Computed values

Q: What does DFT (PBE) give for hexagonal ScMn₆Ge₆ (space group P6/mmm) (+3% uniaxial strain along [1-100], other dimensions held)?
A: The calculated band gap is 0.00 eV.

Task: estimate the rev-vdW-DF2 result for hexagonal CrTaS₄ (space group P6̄m2) (on the lattice of CrTaSe4).
Answer: calculated band gap 0.00 eV

Q: What does PET-OMat-S (machine-learned potential) give for monoclinic GaAl₂N₃ (space group Cm) (Cm order with 50% unlike pairs)?
A: The energy relative to the Cm order with 44% unlike pairs is -2.213 meV/atom.

Task: estimate the r2SCAN meta-GGA result for monoclinic Zr₄GeSb₇ (space group Pm) (-0.8% biaxial strain in the (001) plane).
Answer: density of states within about 0.4 eV of the Fermi level 0.260 states/eV per atom, energy relative to the unstrained cell 1.909 meV/atom and mean in-plane stress, positive in tension -1.620 GPa

Q: What does DFT (PBE) give for SnGe (space group R3m) (+3% biaxial strain in the (0001) plane, other dimensions held)?
A: The density of states within about 0.2 eV of the Fermi level is 0.160 states/eV per atom.

Q: What does PET-OMAD-S (machine-learned potential) give for Al6PAs3Sb2 (space group Cm)?
A: The shear modulus (Hill average) is 33.98 GPa and the Young's modulus (Hill average) is 86.30 GPa.

Q: What does DFT (PBEsol) give for tetragonal InGaS₃ (space group I4/mcm)?
A: The density is 4.724 g/cm³, the mean distance to the nearest neighbour is 2.444 Å, the lattice constant a is 6.581 Å, the lattice constant c is 9.114 Å and the mean distance from the S site to its first shell of neighbours is 2.540 Å.

Q: What does DFT (PBEsol) give for monoclinic GeSiN₂O (space group Cm)?
A: The energy relative to the P21 order is 0.715 meV/atom.

Q: What does DFT (PBE) give for monoclinic CuNbO₃ (space group C2/m)?
A: The calculated band gap is 1.06 eV.
When CuNbO3 (phase not stated) is measured, the band gap is 2.0 eV (approximate).

Task: estimate the PET-OMat-S (machine-learned potential) result for trigonal Nb₂CN (space group P3̄m1) (-1% biaxial strain in the (0001) plane).
Answer: energy relative to the unstrained cell 4.042 meV/atom and mean in-plane stress, positive in tension -5.938 GPa

Task: estimate the SevenNet-0 (machine-learned potential) result for B20 CoSi.
Answer: volume 10.9 Å³/atom

Task: estimate the DFT (PBEsol) result for rutile NiF₂ (+1.6% biaxial strain in the (001) plane).
Answer: volume 11.1 Å³/atom
Experiment gives unstrained NiF2 (P42/mnm) a volume of 11.11 Å³/atom (diffraction).

Q: What does AM05 give for rhombohedral YIn₂AlO₆ (space group R3)?
A: The volume is 12.0 Å³/atom.

Task: estimate the DFT (PBEsol) result for rhombohedral PbFe₂TiO₆ (space group R3) (on the lattice of BaFe2TiO6).
Answer: largest spin moment on one atom 3.683 μB

Q: What does GW (G0W0@PBE) give for orthorhombic B₂NP (space group Cmm2)?
A: The calculated smallest direct gap is 2.009 eV.

Task: estimate the DFT (PBEsol) result for orthorhombic Ag₅NiSn₂ (space group Pmmn) (-1.6% biaxial strain in the (100) plane).
Answer: density of states within about 0.4 eV of the Fermi level 0.385 states/eV per atom, energy relative to the unstrained cell 4.275 meV/atom and mean in-plane stress, positive in tension -2.634 GPa

Q: What does HSE06 hybrid DFT give for tetragonal NaBiSn₂O₆ (space group P4mm)?
A: The calculated band gap is 2.72 eV.

Task: estimate the MACE-MPA-0 (machine-learned potential) result for D022 TiAl₃ (+3% biaxial strain in the (001) plane).
Answer: volume 16.3 Å³/atom

Task: estimate the DFT (PBEsol) result for hexagonal Lu₂InGaO₆ (space group P6̄m2) (remark: doubtful).
Answer: formation energy -2.79 eV/atom

Q: What does r2SCAN meta-GGA give for CaCl2-type PtO₂ (-2.4% biaxial strain in the (001) plane) (remark: without LO-TO splitting)?
A: The highest zone-center phonon is 756 cm-1.
As measured, unstrained PtO2 (α, P-3m1) has a highest zone-centre phonon of 560 cm⁻¹ (Eg, highest of Raman-active modes only, Raman scattering).

Q: What does PBE0@PBE give for a sheet of In2SeS (+1% uniaxial strain in its plane, at right angles to a shortest lattice vector)?
A: The electron affinity is 3.78 eV.

Task: estimate the PET-OMat-S (machine-learned potential) result for orthorhombic Ba₃HfSn₂S₉ (space group Cmmm).
Answer: lowest optical phonon at the zone centre (negative if imaginary) -83.79 cm⁻¹

Q: What does DFT (PBEsol) give for monoclinic Li₂ScBiS₄ (space group C2/m) (remark: doubtful)?
A: The electron effective mass is 0.89 m_e.

Task: estimate the PET-OMat-S (machine-learned potential) result for Ru (space group Fm-3m).
Answer: elastic Debye temperature 508.6 K
In experiments on Ru (hexagonal, P63/mmc), the Debye temperature is 600 K.

Q: What does MACE-MPA-0 (machine-learned potential) give for K2AuMnCl6 (space group P-3m1)?
A: The lowest optical phonon at the zone centre (negative if imaginary) is -88.32 cm⁻¹.

Task: estimate the r2SCAN+D3(BJ) result for trigonal InB₅N₆ (space group P3m1).
Answer: formation energy -0.64 eV/atom

Q: What does HSE06@PBE give for a sheet of BiSb3Se2Te4 (+1% uniaxial strain along a shortest lattice vector, other dimensions held)?
A: The electron affinity is 4.23 eV.

Task: estimate the DFT (PBE) result for orthorhombic Pb₃GeSn₂ (space group Imm2) (+4.5% biaxial strain in the (010) plane).
Answer: volume 40.7 Å³/atom

Task: estimate the revPBE result for scheelite CaWO₄ (-3% biaxial strain in the (001) plane).
Answer: calculated band gap 4.04 eV

Q: What does DFT (PBEsol) give for trigonal SrMn₂As₂ (space group P3̄m1) (+2% biaxial strain in the (0001) plane) (remark: not the ground state)?
A: The strain normal to the (0001) plane is -1.108 %.

Q: What does GW (G0W0@PBE) give for layered hexagonal AlN?
A: The calculated band gap is 4.74 eV.
Experimentally, AlN (P63mc) has a band gap of 5.9 eV.

Task: estimate the PET-MAD-S 1.6 (machine-learned potential) result for orthorhombic Ge₂BiSb₃Te₈ (space group C222).
Answer: formation energy 0.00 eV/atom